Computed values

When the potassium zinc bismuth arsenide K4ZnBiAs (space group R3m) is calculated with LDA, the average volume per atom is 37.0 Å³/atom.
We ran r²SCAN on Bi5Sb3 (space group R3m) (+1.6% uniaxial strain along [11-20], other dimensions held) and found that its elastic strain energy is 1.986 meV per atom and its uniaxial stress (tension positive) is 1.199 GPa.
We ran PBE on PdNi3 (space group C2/m) (+2.4% uniaxial strain along [001]) and found that its electronic DOS in a window of about ±0.2 eV centered on the Fermi energy is 1.685 states/eV per atom, its spin polarization ratio near the Fermi energy is -78.80 %, its maximum site-projected spin moment is 0.737 μ_B, its elastic strain energy is 2.756 meV per atom and its uniaxial stress (tension positive) is 3.189 GPa.
We ran r²SCAN on the Ag-Cu-Sn compound Ag3Cu3Sn2 (space group Pmm2) ((001)-plane biaxial strain: -1%) and found that its electronic DOS in a window of about ±0.2 eV centered on the Fermi energy is 0.266 states/eV per atom and its average in-plane normal stress (+ tensile, − compressive) is -0.953 GPa.
Experimentally, unstrained H4Pb2CuO4Cl2 (diaboleite, P4mm) has a = 5.87, c = 5.494 Å and a density of 5.42 g/cm³ (single crystal, microbalance). We ran PBEsol on diaboleite (H4Pb2CuO4Cl2) ((001)-plane biaxial strain: -1%) and found that its a is 5.765 angstrom, its lattice parameter c is 5.507 angstrom, its density is 5.597 g/cm³, its nearest-neighbor distance averaged over all atoms is 1.501 angstrom, its shortest Cl–neighbor distance in the first coordination shell is 2.234 angstrom and its maximum first-shell Cl–neighbour separation r_max is 2.519 angstrom.
We ran PBE on the Hg-Ag compound HgAg3 (space group Pm-3m) and found that its electronic DOS in a window of about ±0.2 eV centered on the Fermi energy is 0.288 states/eV per atom, its mean Fermi speed is 11.71 10⁵ m/s, its GH is 21.82 GPa, its Young's modulus (Voigt–Reuss–Hill average) is 60.09 GPa, its second-order elastic constant C11 is 97.54 GPa and its second-order elastic constant C12 is 72.98 GPa.
We ran PBEsol on the hafnium zirconium oxide HfZrO4 (space group I4_1/a) (+1.2% axial strain in the [001] direction) and found that its mean transverse strain ε_trans is -0.127 %.
When MoIrSiGe (space group Pmm2) (at 6 GPa) is calculated with PBE, the electronic DOS in a window of about ±0.4 eV centered on the Fermi energy is 0.542 states/eV per atom.
When InGaAsP (space group Pmm2) is calculated with PBEsol, the a is 4.051 angstrom, the cell parameter along the b axis is 4.078 angstrom, the lattice parameter c is 5.801 angstrom, the density is 5.032 g/cm³ and the nearest-neighbor distance averaged over all atoms is 2.450 angstrom.
When the calcium lead zirconium oxide CaPbZr2O6 (space group I-42m) is calculated with PBEsol, the harmonic mean of the directional hole effective masses is 1.220 m₀.
When Mn2PI (space group Cm) (under uniaxial strain of -3% in the [100] direction, other dimensions fixed) is calculated with HSE06, the calculated minimum vertical band gap is 2.529 eV and the maximum site-projected spin moment is 4.248 μ_B.
We ran PBE on the Ta-Nb-Co compound TaNbCo4 (space group P-6m2) and found that its electronic DOS in a window of about ±0.4 eV centered on the Fermi energy is 1.430 states/eV per atom, its spin polarization ratio near the Fermi energy is -6.11 % and its maximum site-projected spin moment is 0.496 μ_B.
Measurements on TiO2 (phase not stated) find a formation enthalpy of -939.7 kJ/mol (298.15 K). We ran SevenNet-0+D3(BJ) (machine-learned potential) on TiO2 (space group P42/nmc) and found that its E_form is -3.02 eV atom⁻¹.
When the cobalt nickel silicide CoNiSi4 (space group P4/mmm) (-2.4% axial strain in the [100] direction) is calculated with PBE, the calculated energy gap is 0.00 eV.
When the gold scandium telluride AuScTe2 (space group P-3m1) is calculated with LDA, the average volume per atom is 24.0 Å³/atom.
When unstrained WS2 (R3m) is measured, the volume is 17.74 Å³/atom (diffraction). When 3R-WS2 (space group R3m) (-1.5% biaxial strain in the (0001) plane) is calculated with PBEsol+D3(BJ), the average volume per atom is 16.1 Å³/atom.